Simulation summary

Task: estimate the GGA-PBE result for LaPd5 (space group P6/mmm).
Answer: average DOS within approximately ±0.2 eV of the Fermi level 0.876 states/eV per atom

Q: What does r²SCAN give for ZrSi3O8 (space group C2/m)?
A: The volume is 8.9 Å³ per atom.

Task: estimate the rigid-ion Morse (force field) result for Ba2CaTi3O9 (space group Cmmm).
Answer: volume 12.4 Å³ per atom

Q: What does GGA-PBEsol give for Y3Sc4N7 (space group R-3m) (R-3m ordered phase, 43% dissimilar pairs)?
A: The Hill shear modulus is 141.6 GPa, the Young's modulus (Voigt–Reuss–Hill average) is 340.6 GPa, the total-energy difference E − E(ordered R3m) is -1.234 meV per atom, the Poisson's ratio (Voigt–Reuss–Hill average) is 0.202, the longitudinal sound velocity v_l (polycrystalline) is 8.564 km/s and the S-wave velocity of the polycrystalline material is 5.231 km/s.

Task: estimate the HSE06@PBE result for LaLuNb2O8 (space group C2).
Answer: computed minimum direct energy gap 5.735 eV

Q: What does GGA-PBE give for PdNiSn2 (space group Pmc2_1) (under uniaxial strain of +3% in the [010] direction)?
A: The average DOS within approximately ±0.2 eV of the Fermi level is 0.292 states/eV per atom.

Task: estimate the GGA-PBEsol result for ZrWGe (space group Ima2).
Answer: heat of formation -0.26 eV per atom

Task: estimate the HSE result for MgO (space group P6_3mc).
Answer: computed E_g 5.06 eV
When MgO (rock salt, Fm-3m) is measured, the band gap is 7.83 eV.

Q: What does GGA-PBE give for CoAuSe4 (space group P21/c) (+2% biaxial strain in the (001) plane, other dimensions held)?
A: The average DOS within approximately ±0.4 eV of the Fermi level is 0.557 states/eV per atom, the strain-induced change in total energy is 7.998 meV per atom and the average in-plane stress (σ_xx + σ_yy)/2 (tensile > 0) is 3.128 GPa.

Q: What does GGA-PBEsol give for NaSbN2 (space group R-3m)?
A: The computed minimum direct energy gap is 1.973 eV.

Q: What does GGA-PBEsol give for CoMo3 (space group Immm) (on the lattice of WMo3)?
A: The net magnetic moment μ is 0.42 μB/atom.

Task: estimate the SevenNet-l3i5 (machine-learned potential) result for ScY2AlO6 (space group R3) (remark: without LO-TO splitting).
Answer: ω_max(Γ) 614 1/cm

Task: estimate the MACE-MPA-0 (machine-learned potential) result for Nb3N2O3 (space group Cmc2_1) (remark: doubtful: it relaxed to a cell whose proportions differ from the given one's by over 8%).
Answer: compression modulus 138 GPa

Q: What does r²SCAN give for GaAlP2 (space group P-4m2)?
A: The volume is 20.4 Å³ per atom.

Q: What does r²SCAN give for CSi5 (space group P3m1)?
A: The volume is 16.7 Å³ per atom.

Task: estimate the HSE06@PBE result for MgAl2HfO6 (space group P4/mmm).
Answer: computed minimum direct energy gap 4.616 eV

Task: estimate the r²SCAN result for L12 NbRu3 (space group Pm-3m) (-1.6% biaxial strain in the (001) plane).
Answer: average DOS within approximately ±0.2 eV of the Fermi level 1.048 states/eV per atom, average electron speed at the Fermi level 5.079 10⁵ m/s, strain-induced change in total energy 8.683 meV per atom and average in-plane stress (σ_xx + σ_yy)/2 (tensile > 0) -6.446 GPa

Task: estimate the r2SCAN+D3(BJ) result for MgSn5O6 (space group P4mm) ((001) plane strained biaxially by +0.8%).
Answer: electron band mass 0.38 m_0

Q: What does MACE-MPA-0 (machine-learned potential) give for ZrSi7C8 (space group P3m1)?
A: The softest optical mode frequency at q = 0 (negative if unstable) is -52.73 1/cm.

Q: What does CHGNet 0.3.0 (machine-learned potential) give for ZrSi5N8 (space group Pm) (-2.4% biaxial strain in the (100) plane)?
A: The volume is 11.5 Å³ per atom.

Q: What does r²SCAN give for Ag3CuAu2Sn2 (space group Pm)?
A: The volume is 18.1 Å³ per atom.

Task: estimate the GGA-PBE result for wurtzite GaAs ((0001) plane strained biaxially by +1.2%) (remark: without LO-TO splitting).
Answer: ω_max(Γ) 247 1/cm
When GaAs (P63mc) is measured, the highest zone-centre phonon is 267 cm⁻¹ (nanostructure, Raman scattering at room temperature).

Q: What does GGA-PBEsol give for ScAlO3 (space group R3c) (external pressure of 5 GPa)?
A: The relative change in volume ΔV/V_0 is -2.548 %.

Task: estimate the SevenNet-0 (machine-learned potential) result for MgZn2O3 (space group P3m1).
Answer: heat of formation -1.87 eV per atom